With DFT-r2SCAN, we obtain for Cd2MoO7Si (space group Cm, monoclinic) a calculated largest gap near EF of 2.629 eV and a calculated gap between the highest occupied and lowest unoccupied levels of 2.629 eV.

Calculations on AuLiO (space group Cmme, orthorhombic) with HSE06@PBE yield a calculated largest gap near EF of 1.734 eV and a calculated gap between the highest occupied and lowest unoccupied levels of 1.734 eV.

With DFT-HSE06, we obtain for the point defect P_O (next to 2 Al and 2 Sc) in scandium aluminate (ScAlO3) (space group R32, rhombohedral) (site fraction 1/24) a calculated largest gap near EF of 1.975 eV, a calculated gap between the highest occupied and lowest unoccupied levels of 1.840 eV, a net spin magnetization integrated over the cell of 1 Bohr magnetons and a maximum site-projected spin moment of 0.340 Bohr magnetons.

Calculations on lithium thioantimonite (Li3SbS3) (space group R-3, rhombohedral) with HSE06@PBE yield a calculated largest gap near EF of 2.727 eV and a calculated gap between the highest occupied and lowest unoccupied levels of 2.727 eV.

With DFT-PBEsol, we obtain for the point defect Va_Cu^{×} in CuLuS3Sr (space group Cmcm, orthorhombic) (calculated in a cell of 36 atoms) a calculated largest gap near EF of 1.294 eV and a calculated gap between the highest occupied and lowest unoccupied levels of 0.000 eV.

Calculations on the point defect Hf_Y in InN3ScY (space group P3m1, trigonal) (site fraction 1/4) with mBJ yield a calculated largest gap near EF of 1.892 eV and a calculated gap between the highest occupied and lowest unoccupied levels of 0.000 eV.

Calculations on the point defect O_N (next to 3 Ge) in Ge3N8Si3 (space group P-6, hexagonal) (x_O = 12.5%) with DFT-PBEsol yield a calculated largest gap near EF of 2.257 eV and a calculated gap between the highest occupied and lowest unoccupied levels of 0.000 eV.

Calculations on paraelectric antimony sulfide iodide (space group Pnma, orthorhombic) with rev-vdW-DF2 yield a calculated largest gap near EF of 1.523 eV and a calculated gap between the highest occupied and lowest unoccupied levels of 1.523 eV. In the lab, it shows an optical gap of 1.95 eV (paraelectric, 300 K, optical absorption edge).

Calculations on the point defect Ga_Ge in Ge2O8SiSn (space group C2, monoclinic) (site fraction 1/4) with HSE06@PBE yield a calculated largest gap near EF of 2.841 eV, a calculated gap between the highest occupied and lowest unoccupied levels of 1.424 eV, a net spin magnetization integrated over the cell of 1 Bohr magnetons and a maximum site-projected spin moment of 0.263 Bohr magnetons.

With PBEsol+D3(BJ), we obtain for Cd substituting for In in zinc-blende InP (space group F-43m) (1 in 16) a calculated largest gap near EF of 0.501 eV and a calculated gap between the highest occupied and lowest unoccupied levels of 0.000 eV. As measured, undoped InP (zincblende, F-43m) has a band gap of 1.34 eV (298 K, direct).

Calculations on Ge substituting for As in Al4P3As (space group R3m) (1 in 4) with mBJ yield a calculated largest gap near EF of 1.291 eV and a calculated gap between the highest occupied and lowest unoccupied levels of 0.000 eV.

Calculations on Al2SbAs (space group P-4m2) with DFT-HSE06 yield a calculated largest gap near EF of 1.316 eV and a calculated gap between the highest occupied and lowest unoccupied levels of 1.316 eV.

With vdW-DF-cx, we obtain for the point defect I_Te (next to 3 W) in MoSe2Te2W (space group P3m1, trigonal) (site fraction 1/8) a calculated largest gap near EF of 0.331 eV and a calculated gap between the highest occupied and lowest unoccupied levels of 0.000 eV.

With DFT (LDA), we obtain for Bi substituting for Ti in TiSnF8 (space group Cmmm) (1 in 4) a calculated largest gap near EF of 2.188 eV and a calculated gap between the highest occupied and lowest unoccupied levels of 0.539 eV.

Calculations on the point defect Va_O^{×} (next to 2 Hf and 1 Zr) in HZO (HfZrO4) (space group Cmmm, orthorhombic) (calculated in a cell of 24 atoms) with HSE06@PBE yield a calculated largest gap near EF of 3.342 eV and a calculated gap between the highest occupied and lowest unoccupied levels of 1.821 eV.

Calculations on a neutral Te-on-Zn antisite (site 1 of 3) in Cd2HgZn3Te6 (space group P3m1) (36-atom cell) with DFT-PBEsol yield a calculated largest gap near EF of 0.330 eV and a calculated gap between the highest occupied and lowest unoccupied levels of 0.330 eV.

Calculations on Li substituting for Be in BeZnSeTe (space group P3m1) (1 in 9) with HSEsol yield a calculated largest gap near EF of 1.739 eV, a calculated gap between the highest occupied and lowest unoccupied levels of 0.000 eV, a net spin magnetization integrated over the cell of 1 Bohr magnetons and a maximum site-projected spin moment of 0.090 Bohr magnetons.

With HSE06@PBE, we obtain for the point defect Mg_Zn^{×} (site 1 of 3) in MgO2Zn (space group P3m1, trigonal) (calculated in a cell of 36 atoms) a calculated largest gap near EF of 3.516 eV and a calculated gap between the highest occupied and lowest unoccupied levels of 3.516 eV. When Mg0.5Zn0.5O (alloy) is measured, the band gap is 4.5 eV (film, metastable solid solution).

With DFT-r2SCAN, we obtain for the point defect H_i^{×} in Ge3N8Sn3 (space group C2, monoclinic) (calculated in a cell of 28 atoms) a calculated largest gap near EF of 0.926 eV and a calculated gap between the highest occupied and lowest unoccupied levels of 0.000 eV.

With HSE06@PBE, we obtain for the point defect Va_Mg^{×} in magnesium metasilicate (MgSiO3) (space group R32, rhombohedral) (calculated in a cell of 40 atoms) a calculated largest gap near EF of 5.190 eV, a calculated gap between the highest occupied and lowest unoccupied levels of 0.233 eV, a net spin magnetization integrated over the cell of 2 Bohr magnetons and a maximum site-projected spin moment of 0.221 Bohr magnetons. As measured, undoped MgSiO3 (enstatite, Pbca) has a band gap of 8.8 eV (300 K, normal-incidence specular reflectance).

With HSE06+D3(BJ), we obtain for N2SeTh2 (space group I4/mmm, tetragonal) a calculated largest gap near EF of 2.584 eV and a calculated gap between the highest occupied and lowest unoccupied levels of 2.584 eV.

Calculations on α-quartz SiO2 (space group P3221) with PW91 yield a calculated largest gap near EF of 6.004 eV and a calculated gap between the highest occupied and lowest unoccupied levels of 6.004 eV. Measurements on it find a band gap of 9.0 eV (quartz, approximate).

With DFT-HSE06, we obtain for MnO8Sr3V (space group R3m, rhombohedral) (remark: doubtful) a calculated largest gap near EF of 3.428 eV.

With HSEsol, we obtain for As2Ge2Te5 (space group P-3m1, trigonal) a calculated largest gap near EF of 0.526 eV and a calculated gap between the highest occupied and lowest unoccupied levels of 0.526 eV.

With DFT-PBEsol, we obtain for BrClCsTl (space group P4mm, tetragonal) a calculated largest gap near EF of 2.888 eV and a calculated gap between the highest occupied and lowest unoccupied levels of 2.888 eV.

Calculations on the point defect Al_In^{×} in AlGaInO6Sc (space group R3, rhombohedral) (calculated in a cell of 40 atoms) with HSE03 yield a calculated largest gap near EF of 4.818 eV and a calculated gap between the highest occupied and lowest unoccupied levels of 4.818 eV.

Calculations on the point defect Pb_Li (4-fold site) in CdLi2P2Zn (space group P-4m2, tetragonal) (x_Pb = 6.25%) with WC yield a calculated largest gap near EF of 0.890 eV and a calculated gap between the highest occupied and lowest unoccupied levels of 0.000 eV.

Calculations on the point defect Li_i^{×} in bismuth telluride chloride (BiTeCl) (space group P63mc, hexagonal) ((0001) biaxial strain ε = -1% (indexed on the ordered crystal's axes), 24 atoms per cell) with PBEsol+D3 yield a calculated largest gap near EF of 1.198 eV and a calculated gap between the highest occupied and lowest unoccupied levels of 0.000 eV. Experimentally, BiTeCl (P63mc) has a band gap of 0.77 eV (an absorption edge that doping may raise slightly, at 5 K, by infrared transmission, on thin flakes).

Calculations on the point defect Zn_Ga in GaInN3Sc (space group P3m1, trigonal) (site fraction 1/4) with DFT-HSE06 yield a calculated largest gap near EF of 2.179 eV, a calculated gap between the highest occupied and lowest unoccupied levels of 0.000 eV and a maximum site-projected spin moment of 0.196 Bohr magnetons.

Calculations on the point defect Cu_i^{×} in CdHgTe2 (space group P1, triclinic) (calculated in a cell of 24 atoms) with TPSS yield a calculated largest gap near EF of 0.204 eV and a calculated gap between the highest occupied and lowest unoccupied levels of 0.000 eV.

With r²SCAN+D3(BJ), we obtain for the point defect C_N (site 3 of 4) in germanium(IV) nitride (Ge3N4) (space group P31c, trigonal) (site fraction 1/16) a calculated largest gap near EF of 1.189 eV and a calculated gap between the highest occupied and lowest unoccupied levels of 1.189 eV.

Calculations on an ultrathin sheet of S5SeSn3 with DFT (LDA) yield a calculated largest gap near EF of 1.246 eV and a calculated gap between the highest occupied and lowest unoccupied levels of 1.246 eV.